Computed values

In the lab, unstrained AlN (zinc blende, F-43m) shows a band gap of 5.34 eV (indirect). At the HSE06@PBE level, aluminum nitride (No. 216) (-1.6% equibiaxial strain in (110)) shows a calculated band gap of 4.48 eV.

According to GGA-PBEsol, Ti2LaKO6 (No. 38) (+1% axial strain in the [100] direction) has a calculated band gap of 1.85 eV.

At the HSE level, La2MgO4 (No. 139) (+2.4% axial strain in the [110] direction) shows a calculated band gap of 3.95 eV.

According to DFT-LDA, SnMn3N (No. 166) (+1.6% equibiaxial strain in (0001)) has a calculated band gap of 0.00 eV.

At the TPSS level, VTaN2 (No. 174) (+1.5% axial strain in the [0001] direction) shows a calculated band gap of 0.00 eV.

Experiment gives NaHg2 (P6/mmm) a band gap of 0 eV (hexagonal, a metal, no gap). At the DFT-LDA level, NaHg2 (P6/mmm) shows a calculated band gap of 0.00 eV.

At the HSE level, an isolated sheet of ScSbSeTe2 (uniaxial ε = -1% along the shortest lattice translation) (remark: doubtful: the k-points may have missed a band edge, or a crossing of bands) shows a calculated band gap of 1.29 eV.

According to LDA (VWN), Cd2PCl (R3m) has a calculated band gap of 0.00 eV.

At the SCAN level, AlVN2H (P-6m2) (+2% biaxial strain in the (0001) plane) shows a calculated band gap of 0.00 eV.

At the HSE06@PBE level, Na3SbSeS3 (No. 160) (under biaxial strain of -2.25% in the (0001) plane, other dimensions fixed) shows a calculated band gap of 2.78 eV.

Experiment gives Mg0.25Zn0.75O (alloy, wurtzite, P63mc) a band gap of 3.8 eV (film, 300 K, optical absorption). At the GGA-PBEsol level, Zn3MgO4 (No. 25) (external pressure of 5 GPa) shows a calculated band gap of 1.20 eV.

According to HSE06@PBE, potassium nitrate-IV (+3% equibiaxial strain in (001)) has a calculated band gap of 5.06 eV.